Computed values

Hf₇TiTa₄Fe₄ in No. 12
functional: r²SCAN
density: 13.24 g/cm³
mean distance to the nearest neighbour: 2.763 Å
lattice constant a: 6.260 Å
lattice constant b: 14.37 Å
lattice constant c: 6.261 Å
β of the conventional cell: 90.27 °

Zr₄H₃F in No. 121
functional: r²SCAN
density: 5.787 g/cm³
mean distance to the nearest neighbour: 2.050 Å
lattice constant a: 4.695 Å
lattice constant c: 10.07 Å
mean distance from H to its 4 nearest neighbours: 2.058 Å
mean distance from F to its 4 nearest neighbours: 2.165 Å

Bi4STe4Se in Cm
functional: HSE06+D3
density: 7.478 g/cm³
mean distance to the nearest neighbour: 2.949 Å
lattice constant a: 20.63 Å
lattice constant b: 4.275 Å
lattice constant c: 7.401 Å
β of the conventional cell: 97.40 °

BaLa3TeS3 in Imma
functional: GGA-PBEsol
density: 5.718 g/cm³
mean distance to the nearest neighbour: 2.999 Å
lattice constant a: 8.583 Å
lattice constant b: 12.16 Å
lattice constant c: 8.660 Å
mean distance from Te to its 6 nearest neighbours: 3.046 Å

CsRbSrSe₂O₈ in No. 160
functional: HSE
density: 4.303 g/cm³
mean distance to the nearest neighbour: 1.896 Å
lattice constant a: 5.880 Å
lattice constant c: 22.89 Å
mean distance from Rb to its 10 nearest neighbours: 3.135 Å
mean distance from Cs to its 10 nearest neighbours: 3.145 Å

BaBi₂B₂O₇ in No. 155
functional: HSE
density: 6.584 g/cm³
mean distance to the nearest neighbour: 1.685 Å
lattice constant a: 5.141 Å
lattice constant c: 22.77 Å
mean distance from Bi to its 3 nearest neighbours: 2.064 Å

CdSn₃At₈ in No. 6
functional: r2SCAN+rVV10
density: 7.106 g/cm³
mean distance to the nearest neighbour: 3.193 Å
lattice constant a: 7.798 Å
lattice constant b: 4.478 Å
lattice constant c: 14.60 Å
β of the conventional cell: 100.1 °

Ga₂Sn₄BiAs in No. 82
functional: r²SCAN
density: 5.927 g/cm³
mean distance to the nearest neighbour: 2.687 Å
lattice constant a: 6.300 Å
lattice constant c: 12.68 Å
mean distance from Bi to its 4 nearest neighbours: 2.925 Å
mean distance from As to its 4 nearest neighbours: 2.720 Å

Ca₂Pb₂Te₃S in No. 139
functional: r²SCAN
density: 5.918 g/cm³
mean distance to the nearest neighbour: 3.071 Å
lattice constant a: 6.360 Å
lattice constant c: 12.62 Å
mean distance from Te to its 6 nearest neighbours: 3.200 Å
mean distance from S to its 6 nearest neighbours: 3.095 Å

HgIn2PbI4 in C2/m
functional: r²SCAN
density: 6.017 g/cm³
mean distance to the nearest neighbour: 3.274 Å
lattice constant a: 14.30 Å
lattice constant b: 4.737 Å
lattice constant c: 10.14 Å
β of the conventional cell: 113.0 °

SnGeSe₂S in No. 4
functional: r2SCAN+rVV10
density: 4.774 g/cm³
mean distance to the nearest neighbour: 2.383 Å
lattice constant a: 7.087 Å
lattice constant b: 10.44 Å
lattice constant c: 7.423 Å
β of the conventional cell: 105.0 °

CuPAs₂ in No. 122
functional: r²SCAN
density: 5.059 g/cm³
mean distance to the nearest neighbour: 2.348 Å
mean distance from As to its 2 nearest neighbours: 2.343 Å

Cs₂SeTe₂ in No. 36
functional: HSE
density: 4.259 g/cm³
mean distance to the nearest neighbour: 3.019 Å
lattice constant a: 8.540 Å
lattice constant b: 12.60 Å
lattice constant c: 8.694 Å
mean distance from Te to its nearest neighbour: 2.574 Å

Fe₂Pd₂Ni₅ in No. 12
functional: r²SCAN
density: 9.564 g/cm³
mean distance to the nearest neighbour: 2.471 Å
lattice constant a: 10.80 Å
lattice constant b: 3.593 Å
lattice constant c: 5.814 Å
β of the conventional cell: 108.1 °

Hg₄AgPd₄ in No. 139
functional: r²SCAN
density: 13.75 g/cm³
mean distance to the nearest neighbour: 2.823 Å
lattice constant a: 8.851 Å
lattice constant c: 4.118 Å
mean distance from Ag to its 12 nearest neighbours: 2.884 Å
mean distance from Pd to its 12 nearest neighbours: 2.913 Å

Zn₃Si₂GeP₆ in No. 5
functional: HSE
density: 3.648 g/cm³
mean distance to the nearest neighbour: 2.301 Å
lattice constant a: 12.22 Å
lattice constant b: 5.306 Å
lattice constant c: 7.646 Å
β of the conventional cell: 110.3 °

CsRbInBiI₆ in No. 216
functional: HSE
density: 4.316 g/cm³
mean distance to the nearest neighbour: 3.364 Å
lattice constant a: 12.61 Å
mean distance from Cs to its 12 nearest neighbours: 4.460 Å
mean distance from Rb to its 12 nearest neighbours: 4.460 Å

Ti₃Te₂Se in No. 12
functional: r2SCAN+D3(BJ)
density: 6.234 g/cm³
mean distance to the nearest neighbour: 2.661 Å
lattice constant a: 14.83 Å
lattice constant b: 4.941 Å
lattice constant c: 6.945 Å
β of the conventional cell: 90.31 °

ordered Sn₀.₅Si₀.₁Ge₀.₄ in No. 8
functional: r²SCAN
density: 5.332 g/cm³
mean distance to the nearest neighbour: 2.563 Å
lattice constant a: 22.41 Å
lattice constant b: 4.293 Å
lattice constant c: 6.132 Å
β of the conventional cell: 105.6 °

cubic silver tungstate
functional: HSE
density: 7.328 g/cm³
mean distance to the nearest neighbour: 1.994 Å
lattice constant a: 9.437 Å
mean distance from W to its 4 nearest neighbours: 1.785 Å
measured: a = 9.335 Å (powder X-ray diffraction); Ag2WO4 (high-temperature, Pnn2): density = 7.88 g/cm³

Bi₂Te₂Se in No. 8
functional: r2SCAN+D3(BJ)
density: 7.464 g/cm³
mean distance to the nearest neighbour: 3.010 Å
lattice constant a: 21.28 Å
lattice constant b: 4.288 Å
lattice constant c: 7.391 Å
β of the conventional cell: 97.11 °
measured: Bi2Te2Se (kawazulite, R-3m): density = 7.5 g/cm³

Cr₂NiCN in No. 36
functional: GGA-PBEsol
density: 7.329 g/cm³
mean distance to the nearest neighbour: 1.948 Å
lattice constant a: 2.778 Å
lattice constant b: 9.137 Å
lattice constant c: 6.738 Å
mean distance from Cr to its 4 nearest neighbours: 1.971 Å

LaScPt₂O₈ in No. 2
functional: r²SCAN
density: 7.068 g/cm³
mean distance to the nearest neighbour: 1.829 Å
lattice constant a: 4.642 Å
lattice constant b: 5.820 Å
lattice constant c: 6.663 Å
mean distance from La to its 8 nearest neighbours: 2.630 Å

Mo₆CoIr in No. 200
functional: r²SCAN
density: 11.45 g/cm³
mean distance to the nearest neighbour: 2.512 Å
mean distance from Ir to its 12 nearest neighbours: 2.765 Å
mean distance from Co to its 12 nearest neighbours: 2.749 Å

Sb7PS12 in Pm
functional: r2SCAN+D3(BJ)
density: 4.386 g/cm³
mean distance to the nearest neighbour: 2.455 Å
lattice constant a: 11.20 Å
lattice constant b: 3.772 Å
lattice constant c: 11.37 Å
β of the conventional cell: 90.33 °

sodium orthoantimonate (Na₃SbO₄) in No. 91
functional: HSE
density: 4.330 g/cm³
mean distance to the nearest neighbour: 2.097 Å
lattice constant a: 6.542 Å
lattice constant c: 9.130 Å
mean distance from Na to its 2 nearest neighbours: 2.290 Å

Fe₃Pb₂Ge in No. 187
functional: GGA-PBEsol
density: 10.46 g/cm³
mean distance to the nearest neighbour: 2.527 Å
lattice constant a: 5.348 Å
lattice constant c: 4.196 Å
mean distance from Ge to its 6 nearest neighbours: 2.522 Å
mean distance from Pb to its 6 nearest neighbours: 2.686 Å

Hf₂ZrIn₄ in No. 127
functional: r²SCAN
density: 9.235 g/cm³
mean distance to the nearest neighbour: 3.043 Å
lattice constant a: 10.21 Å
lattice constant c: 3.129 Å
mean distance from Hf to its 10 nearest neighbours: 3.092 Å
mean distance from Zr to its 10 nearest neighbours: 3.132 Å

LaScH₂I₄ in No. 12
functional: HSE06+D3
density: 5.273 g/cm³
mean distance to the nearest neighbour: 2.602 Å
lattice constant a: 32.21 Å
lattice constant b: 4.002 Å
lattice constant c: 6.940 Å
β of the conventional cell: 102.4 °

AlGaSiO5 in Cmc21
functional: r²SCAN
density: 4.424 g/cm³
mean distance to the nearest neighbour: 1.788 Å
lattice constant a: 3.507 Å
lattice constant b: 9.470 Å
lattice constant c: 9.258 Å
mean distance from Al to its 6 nearest neighbours: 1.957 Å

SnGe₃SeSTe₂ in No. 6
functional: GGA-PBEsol
density: 5.936 g/cm³
mean distance to the nearest neighbour: 2.746 Å
lattice constant a: 7.072 Å
lattice constant b: 4.077 Å
lattice constant c: 13.84 Å
β of the conventional cell: 99.71 °

TaSn₂S₃Te₃ in No. 8
functional: r2SCAN+D3(BJ)
density: 5.967 g/cm³
mean distance to the nearest neighbour: 2.638 Å
lattice constant a: 14.38 Å
lattice constant b: 3.693 Å
lattice constant c: 9.841 Å
β of the conventional cell: 107.1 °